GGA-PBEsol predicts that MoRu (space group P4/mmm, No. 123) (cell parameters taken from MoCu) (remark: without LO-TO splitting) has a highest zone-center phonon frequency of 251 cm-1.

PET-OMat-S (machine-learned potential) predicts that A-type Eu2O3 (space group P-3m1) has a volume of 14.9 Å³/atom. In the lab, Eu2O3 (Ia-3) shows a volume of 16.05 Å³/atom (diffraction).

revPBE gives NbNiSi (space group F-43m, No. 216) a lowest optical phonon at the zone centre (negative if imaginary) of 248.3 cm⁻¹.

HSE06@PBE gives ordered In<sub>0.5</sub>Ga<sub>0.5</sub>N (space group P3m1, No. 156) (+1% equibiaxial strain in (10-10)) a computed band gap of 1.21 eV. Experiment gives In0.5Ga0.5N (alloy, wurtzite, P63mc) a band gap of 1.75 eV (film, 295 K, optical absorption).

GGA-PBE gives Li5CdAg6Sn4 (space group Fmm2) (-1% uniaxial strain along [001]) a volume of 18.8 Å³/atom.

GGA-PBEsol gives Ga3InO6 (space group Cm) a formation energy of -1.79 eV/atom.

GGA-PBE predicts that B2 PdCu (space group Pm-3m, No. 221) (pressure: 12 GPa) has a volume of 12.9 Å³/atom. Experiment gives PdCu (Pm-3m) at ambient pressure a volume of 13.34 Å³/atom (diffraction).

LAK predicts that CaCl2-type VO<sub>2</sub> has a net magnetic moment of 0.33 μB/atom.

DFT-LDA gives In<sub>4</sub>AsN<sub>3</sub> (space group P-43m, No. 215) a volume of 18.1 Å³/atom.

GGA-PBE predicts that δ-NbN has a density of states within about 0.2 eV of the Fermi level of 0.497 states/eV per atom.

SevenNet-l3i5+D3(BJ) (machine-learned potential) gives Cu2In2Se3S (space group C2) (remark: without LO-TO splitting) a highest zone-center phonon frequency of 297 cm-1.

GGA-PBE predicts that RuCo<sub>4</sub>Si<sub>10</sub> (space group C2/m, No. 12) (uniaxial [010] strain of +1.5%, laterally clamped) has a density of states within about 0.4 eV of the Fermi level of 0.353 states/eV per atom, an energy relative to the unstrained cell of 2.464 meV/atom and a uniaxial stress, positive in tension of 3.977 GPa.